Simulation summary

Crystal	Space group	Case	Functional	Remark	Result	experiment
rutile HfO2	P42/mnm	-	LDA	doubtful; without LO-TO splitting	highest zone-center phonon frequency 818 cm-1	HfO2 (P21/c): highest zone-centre phonon = 773 cm⁻¹ (Raman scattering)
argutite (GeO<sub>2</sub>)	-	+2.25% equibiaxial strain in (001)	GW (G0W0@PBEsol)	-	computed smallest direct gap 2.907 eV	unstrained GeO2 (rutile, P42/mnm): band gap = 4.68 eV
Ge<sub>3</sub>TiO<sub>8</sub>	Cmmm	-	PBE	-	formation energy -1.45 eV/atom	-
MgSiN<sub>2</sub>	P3m1	lattice fixed to that of MgGeN<sub>2</sub>	r²SCAN	without LO-TO splitting	highest zone-center phonon frequency 997 cm-1	unstrained MgSiN2 (wurtzite-derived orthorhombic, Pna21): highest zone-centre phonon = 1026 cm⁻¹ (powder, Raman)
Sn<sub>2</sub>PtTe<sub>3</sub>S<sub>2</sub>Se	P3m1	-	PBE+D3(BJ)	-	volume 24.4 Å³/atom	-
YLuTa<sub>2</sub>O<sub>8</sub>	C2	-	PBE	doubtful	mean electron effective mass 1.47 m_e	-
Eu3Nd2Sb3	P63/mcm	-	PBE+U	-	formation energy -0.96 eV/atom	-
CdHgZnS<sub>3</sub>	P3m1	-	Stillinger-Weber (force field)	-	volume 23.1 Å³/atom	-
Hf<sub>2</sub>Zr<sub>3</sub>N<sub>5</sub>	R-3m	-	PET-OMat-S (machine-learned potential)	-	volume 12.0 Å³/atom	-
Ni3Cu3Sn2	R-3m	at 10 GPa	MACE-MPA-0 (machine-learned potential)	-	volume 12.8 Å³/atom	-
YGaN<sub>2</sub>	P3m1	-	LDA	doubtful	hole mass (harmonic mean over directions) 8.767 m_e	-
Al<sub>4</sub>Se<sub>3</sub>S	P3m1	lattice fixed to that of Ga<sub>4</sub>Se<sub>3</sub>S	PBE+D3(BJ)	-	lowest optical phonon at the zone centre (negative if imaginary) 27.15 cm⁻¹	-